Simulation summary

| crystal | symmetry | system | method | remark | result | measured |
|---|---|---|---|---|---|---|
| titanium chromium silicide TiCrSi2 | Imm2, orthorhombic | (100) facet, 4.4 Å film | DFT (PBEsol) | doubtful | density of states N(E) averaged over approximately EF ± 0.2 eV 0.890 states/eV per atom | - |
| nickel indium antimonide Ni2InSb | Pmn21, orthorhombic | - | PET-OMat-S (machine-learned potential) | - | GH 29.06 GPa; Hill-averaged Young's modulus 78.52 GPa | - |
| In5P3As2 | R3m | (11-20) surface, 8.4 Å film | PBEsol+D3(BJ) | doubtful: it includes the strain energy of another functional's geometry | E_surf 0.86 J/m2 | - |
| yttrium scandium nitride YSc5N6 | P-3m1, trigonal | neutral V_N center (site 3 of 3), 36-atom cell, from the pure elements | PET-OMAD-S (machine-learned potential) | - | formation energy E_f 3.53 eV | - |
| cadmium chloride CdCl2 | R-3m, rhombohedral | sheet, 3 layers | DFT-LDA | - | ionization potential (IP) 8.23 eV | - |
| In2GaAlO6 | R-3 | (11-20) surface, 7.9 Å film | HSE06@PBE | - | ionization potential (IP) 7.78 eV | - |
| Sc2GaAl3N6 | C2/m | - | PET-OMat-S (machine-learned potential) | - | GH 145.2 GPa; Hill-averaged Young's modulus 358.6 GPa; maximum phonon frequency at Γ (simulation cell) 684.2 1/cm; alloy formation enthalpy from the R-3m parent compounds ScAlN2 and GaAlN2 4.668 meV per atom | - |
| AlZr | P-6m2 | (11-20) surface, 7.7 Å film | r2SCAN meta-GGA | doubtful: it includes the strain energy of another functional's geometry | E_surf 1.31 J/m2 | - |
| lead zinc oxide PbZnO2 | P21/m, monoclinic | (010) facet, 12.9 Å film | r2SCAN meta-GGA | doubtful: the cells may differ in a second way, such as a distortion that only some of them made, so their differences needn't come from the stated change | electron affinity 2.81 eV | - |
| anatase-type ZrO2 | I41/amd | (001) surface, 10.7 Å film | HSE06@PBE | - | theoretical band gap 5.15 eV | bulk ZrO2 (phase not stated): band gap = 5.8 eV (indirect) |
| Li-Mg compound Li5Mg | P-62m, hexagonal | (10-10) facet, 18.3 Å film | DFT (PBEsol) | - | E_surf 0.55 J/m2 | - |
| strontium hafnium oxide SrHfO3 | P4/mbm, tetragonal | - | r2SCAN meta-GGA | - | ΔHf -3.64 eV atom⁻¹ | SrHfO3 (monoclinic): formation enthalpy = -1783.6 kJ/mol (298 K) |
| 6H-CdI2 | P-3m1, trigonal | sheet, 2 layers | PBE+D3(BJ) | - | cleavage energy Ecl 0.22 J/m2 | - |
| 4H-GaSe | - | sheet, 2 layers | GLLB-SC | - | average electron effective mass 0.16 m_0 | - |
| ZrGeSb (100) surface | P4/nmm, tetragonal | 5.7 Å film | DFT (PBE) | doubtful: it includes the strain energy of another functional's geometry | E_surf 1.39 J/m2 | - |
| Cu-Zn-Al compound CuZnAl4 | I422, tetragonal | (100) facet, 12.2 Å film | DFT (PBEsol) | - | theoretical band gap 0.00 eV | - |
| hexagonal MgCsCl3 | P63/mmc, hexagonal | - | DFT (PBE) | - | ΔHf -2.01 eV atom⁻¹ | - |
| ordered Mg2Si0.75Ge0.25 | Pm-3m, cubic | - | DFT-LDA | - | ΔHf -0.19 eV atom⁻¹ | - |
| rock-salt ZrC | - | - | DFT (PBE) | - | mean atomic volume 13.1 Å^3/atom | volume = 12.98 Å³/atom (298 K, diffraction) |
| PbBr2 | - | Sb substituting for Pb in a sheet, 25% Sb | DFT (PBEsol) | - | ionization potential (IP) 5.19 eV | - |
| 3R-WS2 | R3m, rhombohedral | sheet, 1 layer | DFT-LDA | doubtful | reciprocal of the direction-averaged inverse hole effective mass 0.370 m_0 | - |
| tantalum sulfide Ta2S5 | Pmmn, orthorhombic | W_Ta center, 1 in 8 | PET-MAD-S 1.6+D3(BJ) (machine-learned potential) | - | substitution energy 1.79 eV | - |
| MnCo2 | P-3m1 | (0001) surface, 11.8 Å film | PET-OMat-S (machine-learned potential) | - | E_surf 2.16 J/m2 | - |
| IrRhPd2 | C2/m | (010) surface, 4.1 Å film | DFT (PBEsol) | - | nearest-neighbor distance averaged over all atoms 2.581 Å; distance between the top and bottom atomic planes of the slab 2.719 Å; min. internuclear distance 2.413 Å | - |